melilite-type Ba2FeGe2O7
functional: PBE+U
cell volume per atom: 17.1 Å³ per atom

Fe4CoNi3 (I4/mmm)
functional: PET-OMat-S (machine-learned potential)
cell volume per atom: 11.2 Å³ per atom

HfNbO4 (C2/m)
functional: DFT-PBE
cell volume per atom: 13.5 Å³ per atom

ordered Hf0.5Zr0.5Cl4 (P2)
functional: PBE+D3(BJ)
cell volume per atom: 27.4 Å³ per atom

SnTi2O6 (C2)
functional: WC
cell volume per atom: 16.7 Å³ per atom

ordered Hf0.5Zr0.25Ti0.25N (P2/m), (001) biaxial strain, ε = -2%
functional: DFT-PBEsol
cell volume per atom: 10.8 Å³ per atom

Mo3ZrN2 (Amm2), at 15 GPa
functional: PET-OMAD-S (machine-learned potential)
cell volume per atom: 12.2 Å³ per atom

PdNi3Ge2Si2 (Pm)
functional: DFT-PBE
cell volume per atom: 13.7 Å³ per atom

B27 TiSi
functional: PET-OMat-S (machine-learned potential)
cell volume per atom: 14.9 Å³ per atom

MnTe (Fm-3m), +1% biaxial strain in the (111) plane
functional: RPBE
remark: not the ground state
cell volume per atom: 25.8 Å³ per atom
experiment: unstrained MnTe (P63/mmc): volume 24.89 Å³/atom (diffraction)

ordered Sn0.2Si0.8C (R3m)
functional: MACE-MPA-0 (machine-learned potential)
cell volume per atom: 11.6 Å³ per atom

In6GaP5As2 (I4mm), (001) biaxial strain, ε = +0.8%
functional: PET-OMat-S (machine-learned potential)
cell volume per atom: 22.2 Å³ per atom

MnFe2 (C2/m), (001) biaxial strain, ε = +1.5%
functional: DFT-PBEsol
cell volume per atom: 10.6 Å³ per atom

ordered Sc0.8Al0.2N (I4/mmm)
functional: DFT-PBE
cell volume per atom: 11.0 Å³ per atom

Ni4AuCuSn2 (Amm2), [100] axis strained uniaxially by +1%
functional: DFT-PBEsol
cell volume per atom: 13.6 Å³ per atom

Zn2PBr (R3m), (0001) biaxial strain, ε = +2%
functional: PET-MAD-S 1.6+D3(BJ) (machine-learned potential)
cell volume per atom: 23.8 Å³ per atom